First-principles data

Q: What does GGA-PBE give for B4Sb3P (P-43m, No. 215) (remark: without LO-TO splitting)?
A: The ω_max(Γ) is 653 cm^-1.

Task: estimate the PET-MAD-S 1.6+D3(BJ) (machine-learned potential) result for Y4As2Te3 (P-6m2, No. 187) (remark: without LO-TO splitting).
Answer: ω_max(Γ) 226 cm^-1

Q: What does GGA-PBEsol give for CaCo2Se4 (Fd-3m) (remark: without LO-TO splitting)?
A: The ω_max(Γ) is 283 cm^-1.

Q: What does r2SCAN meta-GGA give for HgBaSe2 (R-3m, No. 166) (remark: without LO-TO splitting)?
A: The ω_max(Γ) is 255 cm^-1.

Q: What does CHGNet 0.3.0 (machine-learned potential) give for SnGeSTe (R3m, No. 160) (remark: without LO-TO splitting)?
A: The ω_max(Γ) is 151 cm^-1.

Q: What does GFN1-xTB (tight binding) give for 1T-PtS2 (P-3m1) (-3.6% biaxial strain in the (0001) plane) (remark: without LO-TO splitting)?
A: The ω_max(Γ) is 273 cm^-1.
Experiment gives PtS2 (P-3m1) a highest zone-centre phonon of 343 cm⁻¹ (film, Raman).

Task: estimate the DFT-LDA result for InBAs2 (R3m, No. 160) (remark: without LO-TO splitting).
Answer: ω_max(Γ) 630 cm^-1

Q: What does GGA-PBE give for dhcp Al (applied [1-100]–[11-20] shear of +1.5%) (remark: without LO-TO splitting)?
A: The ω_max(Γ) is 314 cm^-1.